Simulation summary

| crystal | symmetry | system | functional | remark | ω_max(Γ) [1/cm] | observed |
|---|---|---|---|---|---|---|
| Ca2YGa3 | P4/mmm | - | PBEsol | without LO-TO splitting | 191 | - |
| rocksalt indium(III) arsenide | No. 225 | - | PET-MAD-S 1.6 (machine-learned potential) | without LO-TO splitting | 105 | InAs (F-43m): highest zone-centre phonon = 221.8 cm⁻¹ (polycrystal, 295 K, micro-Raman) |
| indium(II) telluride | No. 225 | - | PBEsol+SOC | without LO-TO splitting | 89 | - |
| thallium indium telluride | No. 119 | - | PBEsol | without LO-TO splitting | 174 | - |
| Ag4Ru | No. 166 | - | MACE-MPA-0 (machine-learned potential) | without LO-TO splitting | 153 | - |
| ordered GaSe0.5S0.5 | No. 156 | - | MACE-MPA-0+D3(BJ) (machine-learned potential) | without LO-TO splitting | 322 | GaSe0.5S0.5 (alloy, layered hexagonal, P63/mmc): highest zone-centre phonon = 340 cm⁻¹ (Raman spectroscopy) |
| TiAg4Se4 | No. 121 | - | r2SCAN | without LO-TO splitting | 296 | - |
| TaLuS4 | No. 13 | - | HSE06 | without LO-TO splitting | 441 | - |
| SnAu3 | No. 59 | - | r2SCAN | without LO-TO splitting | 132 | - |
| Ga3AlPAs3 | Amm2 | +1.5% biaxial strain in the (001) plane | GFN1-xTB (tight binding) | without LO-TO splitting | 316 | - |
| half-Heusler RuVSb | - | - | PBEsol | without LO-TO splitting | 241 | - |
| inverse perovskite SnCa3O | - | (111) in-plane biaxial strain of +1.5%, no out-of-plane cell relaxation | PBEsol | without LO-TO splitting | 280 | - |
| AuScO2 | No. 194 | +1% biaxial strain parallel to (0001) | PBEsol | without LO-TO splitting | 692 | - |
| Te2SeSO8 | No. 8 | +1% biaxial strain parallel to (010) | r2SCAN | without LO-TO splitting | 970 | - |
| YSbO2S | No. 156 | - | MACE-MPA-0+D3(BJ) (machine-learned potential) | without LO-TO splitting | 459 | - |
| IrWTa2 | No. 225 | - | SevenNet-l3i5 (machine-learned potential) | without LO-TO splitting | 103 | - |